crystal	space group	system	functional	remark	result	expt.
MnP-type zirconium monotelluride	-	-	r2SCAN	-	shear modulus 49 GPa; Young modulus 125 GPa	-
CoCu6Sn6Sb2	P-3m1	-	r2SCAN	-	density ρ 8.06 g/cc; decomposition energy ΔEd (compound minus competing phases) 81 meV/atom; atomisation energy per atom 3.46 eV atom⁻¹; density of states at the Fermi energy 0.41 per eV per atom	-
trigonal Ga10Ge9N26Zn6	P3	-	r2SCAN	-	formation energy from the elements -0.41 eV atom⁻¹	-
MoO(PO4)	P4/n	-	r²SCAN+U	-	V/N 11.7 Å³ per atom	MoO(PO4) (Cc): volume = 12.23 Å³/atom (300 K, diffraction)
La2SiO5	P21/c	-	r2SCAN	-	density ρ 5.46 g/cc; decomposition energy ΔEd (compound minus competing phases) -35 meV/atom; atomisation energy per atom 6.95 eV atom⁻¹	-
trigonal Hf9N12Rb2	P31m	-	r2SCAN	-	total magnetic moment per atom 0.00 μ_B/atom	-
Co3NiPt5	C2	-	r2SCAN	-	shear modulus 93 GPa; Young modulus 246 GPa	-
monoclinic diarsenic tritelluride	-	-	r²SCAN+D4	-	total magnetic moment per atom 0.00 μ_B/atom	-
monoclinic Al3SbTe3	P2_1	-	HSE06	-	calculated band gap 1.82 eV	-
orthorhombic AlIn3O6(011) slab	Pna2_1	-	r2SCAN	may be polar	specific surface energy 1.24 J/m2	-
TiVO4(OH)	P21/c	-	r²SCAN+U+rVV10	-	shear modulus 43 GPa; Young modulus 106 GPa	-
monoclinic Cu2HgSe2SiTe2	C2	-	HSE06	-	calculated band gap 0.84 eV	-
La2Ti2O7	Cmc21	-	r²SCAN+U	-	V/N 12.7 Å³ per atom	La2Ti2O7 (P21): volume = 12.65 Å³/atom (diffraction)
monoclinic HfS6Sr2Zr	P2_1/c	-	r2SCAN	-	total magnetic moment per atom 0.00 μ_B/atom	-
cubic AlGa3Ni3	Ia-3d	-	HSE06	-	calculated band gap 0.00 eV	-
orthorhombic AcAuPd4(001) slab	Cmmm	-	RPBE	-	RPBE adsorption energy of OH -0.46 eV	-
tetragonal Cd2CuS4Zn	I-42m	-	r²SCANh	-	formation energy from the elements -0.67 eV atom⁻¹	-
triclinic AsGeO7Sb	P-1	-	r²SCAN+rVV10	-	density ρ 4.49 g/cc; decomposition energy ΔEd (compound minus competing phases) 44 meV/atom; atomisation energy per atom 4.52 eV atom⁻¹	-
Os4GeSi3	P21	-	r2SCAN	-	density ρ 13.81 g/cc; decomposition energy ΔEd (compound minus competing phases) 51 meV/atom; atomisation energy per atom 6.54 eV atom⁻¹	-
hexagonal Ga2SeTe	P6_3mc	-	r²SCAN+rVV10	-	formation energy from the elements -0.51 eV atom⁻¹	-
monoclinic LaN3SrTi	C2/c	-	HSE06	-	calculated lowest direct bandgap 2.93 eV; calculated E_gap with SO coupling 2.89 eV	-
orthorhombic N3Sr2Ta	Cmc2_1	-	r2SCAN	-	V/N 18.8 Å³ per atom	N3Sr2Ta (C2/c): volume = 17.68 Å³/atom (diffraction)
monoclinic CuLuO6Y2	P2/c	neutral O-site vacancy (V_O)	r2SCAN	-	change in total cell magnetization due to one vacancy 2 μB	-
orthorhombic O4Pm2SeSi	Pbcm	-	r2SCAN	-	density ρ 6.34 g/cc; decomposition energy ΔEd (compound minus competing phases) -53 meV/atom	-
HfMoGa6	Cmmm	-	r2SCAN	-	V/N 15.7 Å³ per atom	-
Ba2Ir3O10	C2/m	(001) surface	r2SCAN	-	specific surface energy 0.79 J/m2	-
triclinic Br48Cu8RuTl23	P-1	-	r²SCAN+U+rVV10	-	density ρ 6.50 g/cc; decomposition energy ΔEd (compound minus competing phases) 22 meV/atom; density of states at the Fermi energy 0.12 per eV per atom	-
Cd5Zn(SH)S5Cl	Pmn21	-	r²SCAN+rVV10	-	density ρ 4.37 g/cc; decomposition energy ΔEd (compound minus competing phases) 31 meV/atom; atomisation energy per atom 2.97 eV atom⁻¹	-
triclinic Cs4F7Ga2H4NO2	P1	-	HSE06	-	V/N 17.5 Å³ per atom	-
monoclinic La7N32Nb16	Pm	-	r2SCAN	-	density ρ 6.91 g/cc; decomposition energy ΔEd (compound minus competing phases) 2 meV/atom; atomisation energy per atom 6.47 eV atom⁻¹; density of states at the Fermi energy 0.14 per eV per atom	-
tetragonal BaN2Zr	P4/nmm	-	HSEsol	-	calculated lowest direct bandgap 1.99 eV; calculated E_gap with SO coupling 1.92 eV; density ρ 6.02 g/cc; decomposition energy ΔEd (compound minus competing phases) -132 meV/atom	smallest direct gap = 1.99 eV (298 K, diffuse reflectance), band gap = 1.97 eV (polycrystal, optical absorption edge)
rhombohedral sodium indate	R-3m	without spin polarization	r2SCAN	-	V/N 12.3 Å³ per atom	-